Computed values

Formula; Space group; Case; lab value; Theory; Cell volume per atom [Å3/atom]
AlBiPAs; #25; at 2 GPa; -; DFT (PBEsol); 26.2
Zr₂SrPbO₆; #65; -; -; r2SCAN meta-GGA; 14.1
Pb₃Sn₂Si₃; #156; -; -; DFT-LDA; 29.7
GaTa₄Te₄Se₄; #216; -; volume = 24.51 Å³/atom (295 K, diffraction); MACE-MPA-0 (machine-learned potential); 25.8
Ga₂AlN₃; #9; [100] axis strained uniaxially by -1%; -; DFT (PBE); 11.4
Ti4Ni4GeSi3; Pm; -; -; DFT (PBEsol); 13.0
GaInSb₂; #156; at 0.5 GPa; -; PET-OMat-S (machine-learned potential); 33.0
In₃Au; #139; -; -; PET-OMat-S (machine-learned potential); 24.5
WMoS4; P-6m2; at 1 GPa; -; PBE+D3(BJ); 17.0
tetragonal RuSrO₃; #140; [110] axis strained uniaxially by +1.2%; unstrained RuSrO3 (Pnma): volume = 12.08 Å³/atom (diffraction); DFT-LDA; 11.6
Bi₂AgS₃Br; #11; [100] axis strained uniaxially by -1.2%; -; SevenNet-0 (machine-learned potential); 24.8
half-Heusler NiHfSi; -; (001)-plane biaxial strain: -1.5%; -; DFT (PBEsol); 15.3